Simulation summary

[r2SCAN meta-GGA] K2HgSnSSe3 (Cm) (remark: doubtful): low-frequency dielectric constant = 11.6
[WC] InAl2NP2 (I-4m2) (remark: doubtful: the gap is so narrow that the bands may be inverted): hole conductivity effective mass (directional harmonic mean) = 0.164 m_e
[PET-MAD-S 1.6+D3(BJ) (machine-learned potential)] Ba2HFI2 (P-4m2): single-crystal elastic constant C44 = 19.98 GPa, Poisson's ratio from the Hill-averaged bulk and shear moduli = 0.262, polycrystalline longitudinal sound velocity = 3.173 km s⁻¹, transverse acoustic velocity v_T in polycrystalline form = 1.801 km s⁻¹, Debye temperature from elastic wave velocities = 195.4 K
[PBEsol+DMFT] Ti2SiGe3 (P3m1), on the lattice of Sn2SiGe3: max. long-lived d moment (PM state) = 0.075 μ_B, max. instantaneous d moment = 1.571 μ_B
[OFR2] BaPdO3 (P63/mmc): energy relative to the P63mc phase = 10.59 meV/atom
[r2SCAN meta-GGA] Hg4Zn4Se7S (P1): hole conductivity effective mass (directional harmonic mean) = 0.164 m_e, highest Γ-point phonon frequency of the simulation cell = 299.7 cm-1, ΔE_mix vs. Pna21 HgZnS2 and Pna21 HgZnSe2 = 1.479 meV/atom
[HSE06 hybrid DFT] Mg3ZnS3Te (Pm): atomic volume = 24.3 Å³ per atom
[DFT (PBEsol)] RuCuBi2O6 (R3), at 4 GPa (remark: not the ground state): spin polarization near the Fermi level = -8.40 %, highest spin moment of any atom = 1.047 μ_B
[r2SCAN meta-GGA] Y2In2AlN5 (R-3m): atomic volume = 12.5 Å³ per atom
[DFT (PBEsol)] silver tetrathioarsenate (Ag3AsS4) (Pmn21): formation energy = -0.09 eV per atom
[r2SCAN meta-GGA] MgMoSe4 (P2/c): average distance from the Se site to its first coordination shell = 2.553 Å
[HSE06 hybrid DFT] Ba4MgSe5 (R-3m): calculated E_g = 2.64 eV
[r2SCAN meta-GGA] aluminium antimonide (AlSb) (F-43m), +2% uniaxial strain along [110]: minimum optical phonon frequency ω_min at the Γ point (imaginary modes negative) = 309.4 cm-1, isotropic average of the lattice thermal conductivity tensor at 300 K = 63.03 W m⁻¹ K⁻¹, average lattice thermal conductivity of the isotopically pure crystal at 300 K = 67.25 W m⁻¹ K⁻¹ [measured: unstrained AlSb (F-43m): thermal conductivity 56 W/(m K) (300 K)]
[DFT (PBEsol)] AsCrF6 (R-3) (remark: doubtful): effective mass of electrons = 0.97 m_e
[HSE06 hybrid DFT] InAl3N3Sb (Pm) (remark: doubtful: it includes the strain energy of another functional's geometry): formation energy = -0.52 eV per atom
[DFT (PBEsol)] Ni3S (Cmcm), +1.5% biaxial strain in the (001) plane (remark: without LO-TO splitting): highest phonon wavenumber at q = 0 (without LO–TO splitting) = 434 cm-1